DFT (PBEsol) gives B35 iron germanide (-3.6% uniaxial strain along [1-100], other dimensions held) a DOS within ~0.2 eV of EF of 0.738 states/eV per atom, a degree of spin polarisation around EF of -59.43 %, a maximum site-projected spin moment of 1.485 μ_B, a strain energy per atom of 18.58 meV/atom and a σ_uniaxial (tensile > 0) of -12.58 GPa. Experiment gives unstrained FeGe (P6/mmm) an ordered moment of 1.7 μB (for Fe, roughly).
MACE-MPA-0 (machine-learned potential) gives InB4NAs4 (#160) (-1.2% biaxial strain in the (10-10) plane) a strain energy per atom of 2.930 meV/atom and an average in-plane stress (tensile positive) of -2.736 GPa.
MACE-MPA-0 (machine-learned potential) predicts that AuBiF6 (#225) (remark: doubtful: the cell is unstable against strain in DFT) has a Hill shear modulus of 8.58 GPa, a Young's modulus (Voigt–Reuss–Hill average) of 24.64 GPa, a Poisson's ratio (Voigt–Reuss–Hill average) of 0.436, an isotropic aggregate VP of 3.860 km s⁻¹, a polycrystalline transverse sound velocity of 1.299 km s⁻¹ and a θD from the mean sound velocity of 158.9 K.
GFN1-xTB (tight binding) predicts that ordered Si0.5Sn0.5 (#8) has a volume of 26.8 Å³ per atom.
HISS+SOC predicts that YVO4 (I41/amd) (+3% shear strain between [001] and [100]) has a softest optical mode frequency at q = 0 (negative if unstable) of 107.2 cm⁻¹.
DFT (LDA) gives MgZr3 (I4/mmm) (+1.5% biaxial strain in the (001) plane, other dimensions held) (remark: doubtful: the average over energy may be far from the value at the Fermi level itself, and can even change the other way) a DOS within ~0.2 eV of EF of 0.883 states/eV per atom.
MS1 gives VW2S5Te (#8) (remark: doubtful: it includes the strain energy of another functional's geometry) a formation enthalpy of -0.66 eV per atom.
r2SCAN-L predicts that Sc2SiSe (#166) has a DOS within ~0.2 eV of EF of 0.190 states/eV per atom and a ⟨vF⟩ of 5.169 10⁵ m/s.
DFT (PBEsol) gives NiTiGe (#62) (+2% uniaxial strain along [010]) a softest optical mode frequency at q = 0 (negative if unstable) of 106.4 cm⁻¹.
DFT (r2SCAN) gives ordered W0.5Mo0.5Ge2 (#12) a volume of 15.0 Å³ per atom.
SG4 predicts that SnNiLuLi (#216) has a softest optical mode frequency at q = 0 (negative if unstable) of 149.9 cm⁻¹.
hybrid DFT (HSE06) gives SnZn2CaSi (#119) a volume of 21.1 Å³ per atom.